DFT results

[r2SCAN+rVV10] anti-K2NiF4-type Ba4As2O: net magnetic moment = 0.00 μB per atom
[r²SCAN] monoclinic RbAgPO4 (#13): volume = 17.4 Å³ per atom
[HSE06 with spin-orbit coupling] Rb2TlAlF6 (F-43m): computed band gap = 6.47 eV
[r²SCAN] tetragonal Er2MgGe2 (#127) (remark: 4f levels left out): computed band gap = 0.00 eV
[r2SCAN+U] tetragonal BeMnSiO4 (#82): density = 3.39 g/cm³
[PBE] monoclinic SbPO4 (#11): net magnetic moment = 0.00 μB per atom
[PBE] EuP2N4 (Ama2): formation energy = -0.79 eV per atom
[r2SCAN+rVV10] orthorhombic ReBrCl3 (#71): net magnetic moment = 0.00 μB per atom
[derived from the RPA on formation and cohesion (on PBEsol's orbitals)] rhombohedral Li7GaSi2 (#166): formation energy per Li atom by the RPA = -0.41 eV
[r²SCAN] tetragonal YbBi2O4Cl (#123): net magnetic moment = 0.00 μB per atom [expt.: saturation moment per atom = 0.225 μB (tetragonal P4/mmm, powder, in a saturating field, 0.4 K, isothermal magnetization up to 70 kOe)]
[HSE06] Pb2HgCrO6 (P-1): computed least direct gap = 2.90 eV
[HSE06] tetragonal NaCuS (#129): computed least direct gap = 1.63 eV
[PBEsol+U+V (U and V by linear response)] tetragonal RaBaCoF6 (#107): largest moment of an atom by PBEsol+U+V = 2.54 μB
[r2SCAN+rVV10] rhombohedral Pd2IrTe4 (#166): density = 9.33 g/cm³, energy above competing phases = 59 meV/atom, cohesive energy = 4.09 eV/atom, states at Fermi level = 0.52 per eV per atom
[HSE06] monoclinic LiYTeSe (#12): formation energy = -1.70 eV per atom
[r²SCAN] tetragonal RbAuF4 (#140): density = 5.23 g/cm³, energy above competing phases = -100 meV/atom, cohesive energy = 3.24 eV/atom [expt.: density = 5.25 g/cm³ (KBrF4 type, powder, X-ray density)]
[PBE] Nb6Si2B (P-62m): net magnetic moment = 0.00 μB per atom
[HSE06] orthorhombic KBOS (#46): computed least direct gap = 4.20 eV
[HSE06] double perovskite Ba2CaWO6 (#225): net magnetic moment = 0.00 μB per atom
[r²SCAN] orthorhombic CsMnFe2F9 (#65): net magnetic moment = 0.38 μB per atom
[r2SCAN+U+rVV10] rhombohedral VBr3 (#167): density = 4.79 g/cm³ [expt.: VBr3 (R-3): density = 4.2 g/cm³ (293 K, pyknometry)]
[r2SCAN+U+rVV10] triclinic FeInI4Br (#1): largest atomic moment = 3.62 μB, magnetisation = 0.00 T, lead of parallel spins over the best other order = -1 meV per magnetic atom
[r²SCAN] monoclinic Nb2SCl3 (#12): volume = 22.7 Å³ per atom
[PBE] monoclinic VCoNi3 (#8): formation energy = -0.13 eV per atom